Simulation summary

## bismuth-V
DFT-PBEsol results
volume: 30 Å³ per atom
experimental value: Bi (R-3m): volume = 35.38 Å³/atom (diffraction)

## iridium oxide [#136], P = 6 GPa
DFT-PBEsol results
volume: 10 Å³ per atom
experimental value: IrO2 (P42/mnm) at ambient pressure: volume = 10.68 Å³/atom (diffraction)

## scandium bismuth antimonide (Sc2BiSb) [#123]
DFT (LDA) results
volume: 25 Å³ per atom

## titanium diphosphide [#191]
DFT-PBEsol results
volume: 14 Å³ per atom

## galena (lead sulfide)
DFT-PBEsol results
volume: 26 Å³ per atom
experimental value: volume = 25.91 Å³/atom (150 K, diffraction)

## gahnite (zinc aluminate), ε_[001] = +2.4%, uniaxial
PET-OMat-S (machine-learned potential) results
volume: 10 Å³ per atom
experimental value: unstrained ZnAl2O4 (Fd-3m): volume = 9.46 Å³/atom (diffraction)

## AlB2As3 [I-4m2]
PW91 results
volume: 17 Å³ per atom

## LiIrIn2 intermetallic [#225]
DFT-PBEsol results
volume: 17 Å³ per atom
experimental value: volume = 16.88 Å³/atom (diffraction)

## TiHfCN [#123]
DFT-r2SCAN results
volume: 11 Å³ per atom

## aluminum niobium carbide (AlNbC2) [#156]
DFT-PBEsol results
volume: 12 Å³ per atom

## WC-type tantalum carbide
DFT-PBEsol results
volume: 11 Å³ per atom
experimental value: TaC (Fm-3m): volume = 11.04 Å³/atom (diffraction)

## elpasolite cesium sodium bismuth chloride
PET-OMat-S (machine-learned potential) results
volume: 34 Å³ per atom
experimental value: volume = 31.87 Å³/atom (298 K, diffraction)

## zinc-blende Si0.5Ge0.5, -2.4% isotropic strain within the (001) plane
Tersoff (force field) results
volume: 21 Å³ per atom

## 2H-MoSSe [#186], -1% isotropic strain within the (0001) plane
GFN1-xTB (tight binding) results
remark: doubtful: it relaxed to a cell whose proportions differ from the given one's by over 8%
volume: 19 Å³ per atom

## tantalum antimonide (Ta3Sb) [#223]
SCAN results
volume: 18 Å³ per atom
experimental value: volume = 18.24 Å³/atom (diffraction)

## RuCoAl2 intermetallic [#123]
DFT-PBEsol results
volume: 12 Å³ per atom